## InGaTe2 (R3m)
MACE-MPA-0+D3(BJ) (machine-learned potential) results
remark: without LO-TO splitting
ω_max(Γ): 232 cm-1

## TaMo₃S₈ (P6̄m2)
GFN1-xTB (tight binding) results
remark: without LO-TO splitting
ω_max(Γ): 407 cm-1

## Ca2VN3 (C2/c), +2.25% biaxial strain in the (001) plane, other dimensions held
GGA-PBEsol results
remark: without LO-TO splitting
ω_max(Γ): 903 cm-1

## TaTiCo6 (P-6m2)
PET-OMat-S (machine-learned potential) results
remark: without LO-TO splitting
ω_max(Γ): 270 cm-1

## wurtzite gallium phosphide
PET-MAD-S 1.6 (machine-learned potential) results
remark: without LO-TO splitting
ω_max(Γ): 363 cm-1
observed: GaP (F-43m): highest zone-centre phonon = 364.8 cm⁻¹ (far-infrared ellipsometry)

## Ba₄PbHf₅O₁₅ (P4/mmm)
MACE-MPA-0 (machine-learned potential) results
remark: without LO-TO splitting
ω_max(Γ): 740 cm-1

## Cd₃Mg₃S₅Se (P3m1)
MACE-MPA-0 (machine-learned potential) results
remark: without LO-TO splitting
ω_max(Γ): 361 cm-1

## Lu₃LaB (Pm3̄m)
DFT-LDA results
remark: without LO-TO splitting
ω_max(Γ): 407 cm-1

## LiInO2 (R-3m), +1.5% uniaxial strain along [0001]
GGA-PBEsol results
remark: without LO-TO splitting
ω_max(Γ): 482 cm-1

## antifluorite lithium telluride (Fm3̄m)
r2SCAN meta-GGA results
remark: without LO-TO splitting
ω_max(Γ): 302 cm-1

## PtPdSi₂ (Pmc2₁)
PET-OMat-S (machine-learned potential) results
remark: without LO-TO splitting
ω_max(Γ): 389 cm-1

## Pt₂Co₂GeSi₃ (Pm)
MACE-MPA-0 (machine-learned potential) results
remark: without LO-TO splitting
ω_max(Γ): 401 cm-1

## LiRh₂As (Fm3̄m), under 3 GPa pressure
PET-OMat-S (machine-learned potential) results
remark: without LO-TO splitting
ω_max(Γ): 436 cm-1

## zinc-blende mercury selenide (F4̄3m), +2.4% isotropic strain within the (001) plane
PET-OMat-S (machine-learned potential) results
remark: without LO-TO splitting
ω_max(Γ): 112 cm-1
observed: unstrained HgSe (F-43m): highest zone-centre phonon = 132 cm⁻¹ (far-infrared reflectivity)

## niccolite (nickel arsenide), (101̄0) biaxial strain, ε_∥ = +2%, ε_⊥ = 0
GGA-PBE results
remark: without LO-TO splitting
ω_max(Γ): 258 cm-1

## rock-salt vanadium carbide
r2SCAN meta-GGA results
remark: without LO-TO splitting
ω_max(Γ): 535 cm-1